First-principles data

zinc-blende InAs, substitutional Mn impurity at the In site, doped with 25% manganese
functional: hybrid DFT (HSE06)
computed widest gap in the density of states around E_F: 0.295 eV
computed E_gap (HOMO-LUMO): 0.000 eV
total spin moment per cell: 4 μ_B
largest single-site spin moment (m_max): 4.225 μ_B
measured: undoped InAs (F-43m): band gap 0.35 eV (298 K)

La2NiS (Cmcm)
functional: HISS
density of states N(E) averaged over approximately E_F ± 0.2 eV: 0.517 states/eV per atom

Ba4Ta2O9 (P6_3/m)
functional: DFT (PBEsol)
formation energy from the elements: -3.04 eV/atom

NbW3Mo6 (P21/m)
functional: DFT (PBEsol)
average volume per atom: 15.6 Å3/atom

Rb4IrO4 (C2/m), (010) slab, thickness t = 6.5 Å
functional: DFT-LDA
net magnetic moment μ: 0.33 μB/atom

La2FeCoO6 (R-3)
functional: hybrid DFT (HSE06)
computed energy gap: 2.94 eV

Zr3TiIn3Se8 (R-3m), neutral Se-on-Zr antisite, 30 atoms per supercell, pure elements as reference
functional: DFT (r2SCAN)
remark: doubtful: it includes the strain energy of another functional's geometry
ΔE_f: 3.50 eV

Ca3NbN3 (Cmcm), neutral vacancy on the Ca sublattice (5-fold site), supercell of 28 atoms
functional: r2SCAN+D3(BJ)
remark: doubtful: the moment doesn't fit the electron count, so bands are partly filled on this k-mesh
total spin moment per cell: 0.667 μ_B
largest single-site spin moment (m_max): 0.103 μ_B

SrB2PtO6 (R-3), substitutional Zn impurity at the B site, 1/8 substitution
functional: DFT (PBEsol)
substitutional energy: 4.85 eV

EuAu5 (P6/mmm)
functional: DFT (r2SCAN)
density of states N(E) averaged over approximately E_F ± 0.4 eV: 1.369 states/eV per atom
spin polarization near the Fermi level: 77.84 %
largest single-site spin moment (m_max): 6.523 μ_B
measured: ordered moment 7 μB (single crystal, for Eu, 2 K, saturation magnetisation)

ZrTiTe4 (P2/m), neutral N interstitial, 48 atoms per supercell, pure elements as reference
functional: PET-OMAD-S (machine-learned potential)
remark: doubtful: it includes the strain energy of another functional's geometry
ΔE_f: -0.20 eV

TaW2Mo (Imm2), neutral Ta vacancy, 36-atom cell
functional: r2SCAN+SOC
density of states N(E) averaged over approximately E_F ± 0.4 eV: 0.495 states/eV per atom

SrAsH (R3m)
functional: GW (G₀W₀@PBEsol)
computed widest gap in the density of states around E_F: 1.247 eV
computed E_gap (HOMO-LUMO): 1.247 eV

NbVGe2Sb2 (P4mm), substitutional Sc impurity at the Nb site, 1/4 substitution
functional: DFT (r2SCAN)
lattice parameter a: 3.691 Å
cell length c: 8.121 Å
mean dopant-site bond length (CN = 9): 2.868 Å
relative change in volume per atom: 1.222 %

CaAgAl6 (P4/mmm), substitutional Ga impurity at the Al site (4-fold site), 1/24 substitution
functional: SevenNet-l3i5 (machine-learned potential)
substitutional energy: -0.11 eV

InAlSe2 (P-1), (100) slab, thickness t = 14.8 Å
functional: DFT (PBEsol)
E_surf: 0.48 J m⁻²

Cr3Ge (Pm-3n), Sb substituting for Ge, 1 in 8
functional: DFT (PBEsol)
substitutional energy: 1.54 eV

Pd3B2 (R-3c)
functional: PET-OMAD-S (machine-learned potential)
formation energy from the elements: -0.20 eV/atom

FeCo4Al5 (P4/mmm)
functional: DFT (PBEsol)
speed of sound (shear waves, polycrystal): 4.486 km s⁻¹
Θ_D (elastic): 659.8 K

In4GaAs3Sb2 (Cm), (010) slab, thickness t = 8.7 Å
functional: DFT (r2SCAN)
CBM depth below vacuum: 3.81 eV

Sc2AgSi2 (P4/mbm)
functional: DFT (PBEsol)
lattice parameter a: 6.587 Å
cell length c: 3.986 Å

Sn2Pt2S3Se5 (P3m1), substitutional In impurity at the Pt site (next to 6 Se), 1/6 substitution
functional: rVV10
density of states N(E) averaged over approximately E_F ± 0.4 eV: 0.249 states/eV per atom

Cu2GeSSe2 (Cmc21), (100) surface, 5.8 Å film
functional: BLYP
ionization potential (IP): 4.80 eV

Ag2TeI4 (I4/m), (101) slab, thickness t = 11.0 Å
functional: hybrid DFT (HSE06)
ionization potential (IP): 6.16 eV